Computed values

Within MACE-MPA-0 (machine-learned potential), WSnO5 (space group Amm2) (biaxial ε_∥ = -1%, (010) plane) is found to have a mean atomic volume of 14.3 A^3/atom.

Within PBEsol, PdCo5 (space group Cm) (magnetic ordering: ferromagnetic) is found to have a mean atomic volume of 11.2 A^3/atom.

BaSrTi2O6 (space group Amm2) (+1% biaxial strain in the (010) plane) was studied in PBEsol, where its mean atomic volume equals 12.5 A^3/atom.

Within PBEsol, ordered Hf0.2Ti0.8N (space group R-3m) is found to have a mean atomic volume of 9.7 A^3/atom.

Within LDA, TiO2(B) (space group C2/m) (biaxial ε_∥ = +3%, (001) plane) is found to have a mean atomic volume of 12.0 A^3/atom. In the lab, unstrained TiO2 (P42/mnm) shows a volume of 10.39 Å³/atom (diffraction).

WNb2RuC4 (space group Pmm2) was studied in PBEsol, where its mean atomic volume equals 10.6 A^3/atom.

SnCa2O4 (space group Pbam) (uniaxial strain ∥ [001]: -1.5%) was studied in PET-MAD-S 1.6+D3(BJ) (machine-learned potential), where its mean atomic volume equals 12.8 A^3/atom. In the lab, unstrained SnCa2O4 (Pbam) shows a volume of 13.02 Å³/atom (diffraction).

TlPt2S3 (space group P-3m1) (biaxial ε_∥ = +0.75%, (0001) plane) was studied in PBE, where its mean atomic volume equals 23.5 A^3/atom.

Within PBEsol, SiTi (space group Fm-3m) (biaxial ε_∥ = -0.5%, (001) plane) is found to have a mean atomic volume of 15.9 A^3/atom.

Within PBE, Fe8LaCa3 (space group P-4m2) is found to have a mean atomic volume of 18.8 A^3/atom.

SnMg2GeO6 (space group R3) (biaxial ε_∥ = +1%, (0001) plane) was studied in MACE-MPA-0 (machine-learned potential), where its mean atomic volume equals 11.1 A^3/atom.

Within PBE, Ni3Au3Sn2 (space group Pm) is found to have a mean atomic volume of 16.2 A^3/atom.

Within r²SCAN, Mg2SmNd (space group Fm-3m) is found to have a mean atomic volume of 31.6 A^3/atom.

ordered Al0.5Ga1.5O3 (space group R3) was studied in PBEsol, where its mean atomic volume equals 9.4 A^3/atom.

Within MACE-MPA-0 (machine-learned potential), Sn2GeTe3 (space group P-3m1) (biaxial ε_∥ = -2%, (0001) plane) is found to have a mean atomic volume of 30.1 A^3/atom.

Nb3Co3GeSi2 (space group P-6) was studied in rVV10, where its mean atomic volume equals 14.0 A^3/atom.

Within PBE, CrIrSi (space group Pnma) is found to have a mean atomic volume of 14.0 A^3/atom.

Within vdW-DF2, Pd3PtSiGe3 (space group Pm) is found to have a mean atomic volume of 18.8 A^3/atom.

NiLi3Rb2O4 (space group Ibam) was studied in PBE+U, where its mean atomic volume equals 13.9 A^3/atom.

Within PBEsol, A15 IrNb3 is found to have a mean atomic volume of 16.7 A^3/atom. Experimentally, it has a volume of 16.89 Å³/atom (diffraction).

CoMn2Sb (space group F-43m) was studied in MACE-MPA-0 (machine-learned potential), where its mean atomic volume equals 13.7 A^3/atom.

InBN2 (space group Cm) was studied in PBEsol, where its mean atomic volume equals 10.1 A^3/atom.

Within rVV10, BiTeCl (space group P63mc) is found to have a mean atomic volume of 33.6 A^3/atom.

TiZnCO (space group R3m) (biaxial ε_∥ = +0.5%, (10-10) plane) was studied in PET-OMat-S (machine-learned potential), where its mean atomic volume equals 12.8 A^3/atom.

Ba2S3 (space group I41md) was studied in r²SCAN, where its mean atomic volume equals 29.6 A^3/atom.

CoAl2 (space group I4/mmm) was studied in RPBE, where its mean atomic volume equals 13.0 A^3/atom.

Within PET-OMAD-S (machine-learned potential), TaHfSiGe (space group Pmm2) (at 16 GPa) is found to have a mean atomic volume of 15.4 A^3/atom.

Within PET-MAD-S 1.6+D3(BJ) (machine-learned potential), In2AlSb3 (space group P3m1) is found to have a mean atomic volume of 32.5 A^3/atom.

Within SevenNet-0 (machine-learned potential), Fe3Mn (space group P-6m2) is found to have a mean atomic volume of 10.8 A^3/atom.

Within PBE+D3(BJ), MoWS3Te (space group P3m1) is found to have a mean atomic volume of 18.8 A^3/atom.

MnCrPGe (space group P3m1) was studied in PET-OMat-S (machine-learned potential) (remark: not the ground state), where its mean atomic volume equals 13.0 A^3/atom.

ordered CdSe0.5Te0.5 (space group P3m1) (biaxial ε_∥ = +1.5%, (0001) plane) was studied in bond-order (force field), where its mean atomic volume equals 31.2 A^3/atom.